Simulation summary

We ran GGA-PBEsol on TaSiB2 (R-3m) (on the lattice of TaSiC2) and found that its resistivity times mean free path, ρλ (in the basal plane) is 6.105 10⁻¹⁶ Ω m² and its resistivity times mean free path, ρλ (along c) is 6.990 10⁻¹⁶ Ω m². We ran MACE-MPA-0 (machine-learned potential) on Li3Sb (Fm-3m) (-0.8% uniaxial strain along [110]) and found that its volume is 17.5 Å³/atom. Experiment gives unstrained Li3Sb (Fm-3m) a volume of 17.75 Å³/atom (diffraction). When the scandium indium aluminum nitride ScInAlN<sub>3</sub> (P3m1) is calculated with GW (G₀W₀@PBE), the calculated smallest direct gap is 3.475 eV. When antifluorite Na<sub>2</sub>O is calculated with HSE06 hybrid DFT, the calculated band gap is 3.40 eV. When the niobium tantalum carbide NbTa<sub>2</sub>C<sub>3</sub> (P-3m1) is calculated with GGA-PBE, the volume is 11.1 Å³/atom. When Ti<sub>2</sub>NbCN<sub>2</sub> (I4mm) (fixed Zr<sub>2</sub>NbCN<sub>2</sub> cell) is calculated with r2SCAN meta-GGA, the resistivity times mean free path, ρλ (along c) is 31.95 10⁻¹⁶ Ω m². We ran GGA-PBEsol on ZrTiN2 (P-6m2) and found that its energy of formation is -1.80 eV/atom. We ran PBE+D3 on CrB-type CaSi (Cmcm) (+1.6% biaxial strain in the (001) plane) and found that its volume is 23.7 Å³/atom. In the lab, unstrained CaSi (Cmcm) shows a volume of 24.22 Å³/atom (diffraction). We ran PET-OMAD-S+D3(BJ) (machine-learned potential) on hexagonal La<sub>2</sub>O<sub>2</sub>S (P-3m1) (+1.5% (0001) biaxial strain) and found that its energy relative to the unstrained cell is 4.470 meV/atom and its mean in-plane stress, positive in tension is 2.562 GPa. When B<sub>2</sub>NP (P3m1) is calculated with HSE06 hybrid DFT, the calculated smallest direct gap is 1.897 eV. When AgAl intermetallic (P6<sub>3</sub>/mmc) is calculated with PW91, the density of states within about 0.2 eV of the Fermi level is 0.343 states/eV per atom and the mean Fermi velocity is 8.660 10⁵ m/s. When MgZn2O3 (I-4m2) (+1.5% uniaxial strain along [001]) is calculated with RPBE+D3, the hole mass (harmonic mean over directions) is 0.712 m_e. We ran MACE-MPA-0 (machine-learned potential) on GaAu (P4/nmm) and found that its volume is 18.2 Å³/atom. In the lab, GaAu (Pnma) shows a volume of 17.14 Å³/atom (diffraction). We ran PW91 on the scandium gallium aluminum nitride ScGaAl<sub>2</sub>N<sub>4</sub> (P-42m) (+2.4% (001) biaxial strain) and found that its volume is 12.1 Å³/atom. When antifluorite Li<sub>2</sub>Se (external pressure of 8 GPa) is calculated with GGA-PBEsol, the lattice constant a is 5.661 Å, the density is 3.400 g/cm³, the mean distance to the nearest neighbour is 2.451 Å, the shortest distance from Li to its first shell of neighbours is 2.451 Å, the longest distance from Li to its first shell of neighbours is 2.451 Å and the change in volume is -15.07 %. Measurements on Li2Se (Fm-3m) at ambient pressure find a = 6.017 Å (295 K). Measurements on Li2Se (fluorite, Fm-3m) at ambient pressure find a density of 2.83 g/cm³ (X-ray). When Al3AsSb2 (I-4m2) is calculated with GGA-PBEsol, the calculated band gap is 0.89 eV. We ran GGA-PBE on CaZn2P2 (P-3m1) and found that its mean electron mass is 0.33 m_e. We ran GGA-PBEsol on MoCoAgCu (I-4m2) (on the lattice of MoCoNiCu) and found that its resistivity times mean free path, ρλ (mean over directions) is 11.45 10⁻¹⁶ Ω m², its resistivity times mean free path, ρλ (in the basal plane) is 9.217 10⁻¹⁶ Ω m² and its resistivity times mean free path, ρλ (along c) is 22.17 10⁻¹⁶ Ω m². We ran GGA-PBEsol on ordered ZnS<sub>0.5</sub>Se<sub>0.5</sub> (P-4m2) and found that its static permittivity is 9.7. When alpha-Ti (P6<sub>3</sub>/mmc) (-0.8% (0001) biaxial strain) is calculated with GGA-PBEsol, the calculated band gap is 0.00 eV. Measurements on unstrained Ti (P63/mmc) find a band gap of 0 eV (a metal, no gap). When orthorhombic BaI2 (Pnma) is calculated with GGA-PBEsol, the density is 5.350 g/cm³, the mean distance to the nearest neighbour is 3.472 Å, the lattice constant a is 8.770 Å, the lattice constant b is 5.231 Å, the lattice constant c is 10.59 Å and the mean distance from the I site to its first shell of neighbours is 3.817 Å. When BaI2 (Pnma) is measured, the density is 5.15 g/cm³ (C23) and a = 8.922, b = 5.304, c = 10.695 Å (diffraction, on the paper's own axes). We ran PET-OMAD-S (machine-learned potential) on ordered AuAl<sub>1.5</sub>Ga<sub>0.5</sub> (Pn-3m) and found that its energy of formation is -0.39 eV/atom. We ran PET-OMAD-S (machine-learned potential) on the yttrium titanium nitride YTi<sub>3</sub>N<sub>4</sub> (Pm-3m) and found that its bulk modulus is 246 GPa. When Ru<sub>2</sub>GeTi (P4/mmm) is calculated with GGA-PBEsol, the lowest optical phonon at the zone centre (negative if imaginary) is 126.2 cm⁻¹, the resistivity from phonons at 300 K (in the basal plane) is 20.12 μΩ cm, the resistivity from phonons at 300 K (along c) is 70.98 μΩ cm, the electron-phonon coupling constant λ is 0.291 and the electrons' mean free path at 300 K is 11.43 nm. When the beryllium zinc sulfide BeZnS<sub>2</sub> (P3m1) (+1.5% (0001) biaxial strain) is calculated with GGA-PBE, the calculated smallest direct gap is 3.088 eV. We ran GGA-PBEsol on the potassium vanadium fluoride KVF<sub>3</sub> (Pm-3m) (fixed KMgF<sub>3</sub> cell) and found that its mean distance to the nearest neighbour is 2.161 Å and its mean distance from the V site to its 6 nearest neighbours is 1.996 Å. We ran r2SCAN+rVV10 on ordered In<sub>0.5</sub>Al<sub>0.5</sub>P (P3m1) and found that its hole mass (harmonic mean over directions) is 0.335 m_e. We ran WC on the cesium lithium bismuth chloride Cs<sub>2</sub>LiBiCl<sub>6</sub> (Fm-3m) and found that its calculated smallest direct gap is 3.832 eV. We ran optB88-vdW on C15 HfW<sub>2</sub> (Fd-3m) (under uniaxial strain of +0.5% in the [111] direction) and found that its density of states within about 0.2 eV of the Fermi level is 0.434 states/eV per atom. When Hf<sub>2</sub>TaC<sub>2</sub>N (P-3m1) is calculated with SevenNet-l3i5 (machine-learned potential) (remark: without LO-TO splitting), the top optical phonon is 605 cm-1. We ran GGA-PBEsol on LiZnPS<sub>4</sub> (I-4) and found that its lattice constant a is 5.723 Å, its lattice constant c is 8.891 Å, its density is 2.640 g/cm³ and its mean distance to the nearest neighbour is 2.143 Å. In experiments on it, a = 5.738, c = 8.914 Å (diffraction). When fluorite-type CoSi<sub>2</sub> (uniaxial [001] strain of +1.5%, laterally clamped) is calculated with PET-MAD-S 1.6 (machine-learned potential), the lowest optical phonon at the zone centre (negative if imaginary) is 283.2 cm⁻¹.